Computed values

r²SCAN run on titanium niobium tantalum carbide (TiNbTaC3) (space group No. 44) finished: calculated band gap = 0.00 eV
WC run on strontium calcium oxide (SrCaO2) (space group No. 141), ε_[110] = +3%, uniaxial finished: calculated band gap = 3.29 eV
HISS+SOC run on Au3Cu5 (space group Cmmm), -2.4% biaxial strain in the (001) plane finished: calculated band gap = 0.00 eV
GW (G0W0 from r²SCAN) run on GaScO3 (space group R3c) finished: calculated band gap = 6.00 eV
DFT-LDA run on TiMo3Se2Te6 (space group No. 156), ε_[1-100] = +2%, uniaxial finished: calculated band gap = 0.00 eV
GGA-PBEsol run on Pd-Au-In compound Pd2AuIn3 (space group No. 164) finished: calculated band gap = 0.00 eV
HSE06+D3(BJ) run on tungsten sulfide (W2S) (space group No. 129), lattice parameters set to Nb2S values finished: calculated band gap = 0.00 eV
GW (G0W0 from HSE06) run on scandium aluminum nitride (Sc3AlN4) (space group No. 221), at a pressure of 5 GPa finished: calculated band gap = 1.73 eV
HSE run on silver tin gallium fluoride (AgSnGaF6) (space group No. 143), under biaxial strain of -3% in the (0001) plane finished: calculated band gap = 4.95 eV
DFT-LDA run on strontium calcium sulfide (Sr4CaS5) (space group No. 139) finished: calculated band gap = 2.26 eV
WC run on Mg2Zn2Se3Te (space group No. 8) finished: calculated band gap = 0.46 eV
r²SCAN+D3(BJ) run on Sb4O2S2TeSe (space group No. 8) finished: calculated band gap = 0.94 eV
HSE run on TiAlNb2O8 (space group C222) (remark: doubtful: the run may have ended in a false, metastable or unconverged electronic or spin state) finished: calculated band gap = 0.00 eV
PBE0 run on silyl bromide (SiH3Br) (space group No. 36) finished: calculated band gap = 6.83 eV
MVS run on tin sesquioxide (Sn2O3) (space group No. 148), under biaxial strain of +2.4% in the (0001) plane, other dimensions fixed finished: calculated band gap = 2.60 eV
SCAN+rVV10 run on BiSbTe3 (space group P2/m), at 1 GPa finished: calculated band gap = 0.00 eV
optB88-vdW run on As4S5 (space group P21/m), at 2 GPa finished: calculated band gap = 1.44 eV
MN12-SX run on gallium aluminum nitride (GaAl2N3) (space group No. 71) finished: calculated band gap = 4.47 eV [observed: GaAl2N3 (alloy, P63mc): band gap 4.87 eV (film, optical transmittance and reflectance)]
HSE run on Ti4MoWC4 (space group Pm), +1.5% biaxial strain in the (001) plane, other dimensions held finished: calculated band gap = 0.00 eV
GGA-PBEsol run on gray antimony (Sb), under biaxial strain of +1% in the (11-20) plane finished: calculated band gap = 0.00 eV [observed: unstrained Sb (amorphous): band gap 0.1 eV]
DD-r²SCANH run on barium tin lead oxide (Ba2SnPbO6) (space group No. 12), ε_[100] = -1%, uniaxial finished: calculated band gap = 2.01 eV
HSE run on GeSi3 (space group No. 51) finished: calculated band gap = 1.06 eV
PBEsol+DMFT run on yttrium manganese ruthenium silicide (YMnRuSi2) (space group No. 119) finished: calculated band gap = 0.00 eV
WC run on beryllium osmium germanide (BeOsGe) (space group No. 107), lattice parameters set to BeOsSi values finished: calculated band gap = 0.34 eV